beta-Si$_{3}$N$_{4}$, +1.5% biaxial strain in the (0001) plane; PBEsol; hole mass (harmonic mean over directions) 1.097 m_e
rhombohedral ordered Sn$_{0.25}$Si$_{0.75}$ in R3m, +1.5% uniaxial strain along [0001]; GFN1-xTB (tight binding); lowest optical phonon at the zone centre (negative if imaginary) 60.39 cm⁻¹
rhombohedral CdCl$_{2}$ in R-3m, -0.75% uniaxial strain along [1-100]; PBE+D3(BJ); volume 25 Å³/atom [expt.: unstrained CdCl2 (R-3m): volume = 24.94 Å³/atom (diffraction)]
4H-Ge in P63/mmc; PET-OMat-S (machine-learned potential); bulk modulus 54 GPa [expt.: Ge (Fd-3m): bulk modulus = 76 GPa (isotropic aggregate from single-crystal data)]
trigonal HfNbCN in P3m1; PET-OMAD-S (machine-learned potential); elastic constant C44 118.9 GPa; Poisson's ratio (Hill average) 0.266; longitudinal speed of sound in a polycrystal 6.461 km/s; transverse speed of sound in a polycrystal 3.648 km/s; elastic Debye temperature 539.9 K
rhombohedral Al$_{4}$C$_{3}$ in R-3m, +1.5% biaxial strain in the (0001) plane; SCAN; volume 12 Å³/atom [expt.: unstrained Al4C3 (R-3m): volume = 11.42 Å³/atom (diffraction)]
monoclinic Sb$_{3}$Ga$_{3}$P$_{2}$As$_{4}$ in Cm; SCAN; calculated band gap 0.0 eV
w-BN, +2.4% biaxial strain in the (0001) plane; revPBE+D3 (remark: without LO-TO splitting); highest zone-center phonon 1095 cm-1 [expt.: unstrained BN (hexagonal, AA' stacking, P63/mmc): highest zone-centre phonon = 1367 cm⁻¹ (infrared spectroscopy)]
MnHgF4 in I4/mcm; PBE+U; lattice constant a 5.456 Å; lattice constant c 11.05 Å
tetragonal BaGeO$_{2}$S in P4/mmm, at 10 GPa; LDA; density of states at the Fermi level 0.145 states/eV per atom
tetragonal TiMoRu$_{3}$Co$_{3}$ in P4mm; PET-MAD-S 1.6 (machine-learned potential); volume 13 Å³/atom
rhombohedral FePtNi$_{2}$ in R-3m; EAM (force field); volume 12 Å³/atom
monoclinic GeSi$_{2}$O$_{6}$ in C2, +0.75% uniaxial strain along [001]; PBE; calculated band gap 4.6 eV
tetragonal ordered BaHf$_{0.25}$Zr$_{0.25}$Ti$_{0.5}$O$_{3}$ in I4/mmm, +1% biaxial strain in the (001) plane; PBEsol; electron effective mass 0.61 m_e
trigonal Zr$_{2}$TiSe$_{6}$ in P-3m1; PBE; volume 22 Å³/atom
Ga2Al2GeO8 in Cm, +1.6% biaxial strain in the (001) plane; SevenNet-l3i5 (machine-learned potential); volume 11 Å³/atom
rhombohedral ordered Sn$_{0.5}$Ge$_{0.5}$Te in R-3m; HSE06@PBE; calculated smallest direct gap 0.410 eV
SnO2 in P6222; r2SCAN; calculated smallest direct gap 2.669 eV [expt.: SnO2 (tetragonal, P42/mnm): band gap = 3.6 eV]
beta-quartz SiO$_{2}$, +1.5% uniaxial strain along [1-100]; HSE06; calculated band gap 7.5 eV [expt.: unstrained SiO2 (amorphous, fused silica): band gap = 9.0 eV (298 K)]
hexagonal ZrN in P6$_{3}$/mmc, +0.5% uniaxial strain along [0001]; AM05 (remark: doubtful); mean Fermi velocity 4.753 10⁵ m/s
monoclinic ordered In$_{0.75}$Ga$_{0.25}$Sb$_{0.25}$As$_{0.75}$ in Pm, -2.25% biaxial strain in the (001) plane, other dimensions held; PBE; mean distance to the nearest neighbour 2.587 Å; shortest distance from As to its first shell of neighbours 2.487 Å; longest distance from As to its first shell of neighbours 2.723 Å
monoclinic WNb$_{3}$ in P2/m; PBEsol; mean distance from the Nb site to its 8 nearest neighbours 2.802 Å
rutile MnO$_{2}$, -1% biaxial strain in the (001) plane; PBEsol; density of states within about 0.2 eV of the Fermi level 0.243 states/eV per atom; largest spin moment on one atom 2.418 μB; energy relative to the unstrained cell 2.741 meV/atom; mean in-plane stress, positive in tension -4.559 GPa [expt.: unstrained MnO2 (P42/mnm): ordered moment = 2.34 μB (for Mn)]
hexagonal Zr$_{4}$CdSnC$_{2}$ in P-6m2; LDA; formation energy -0.8 eV/atom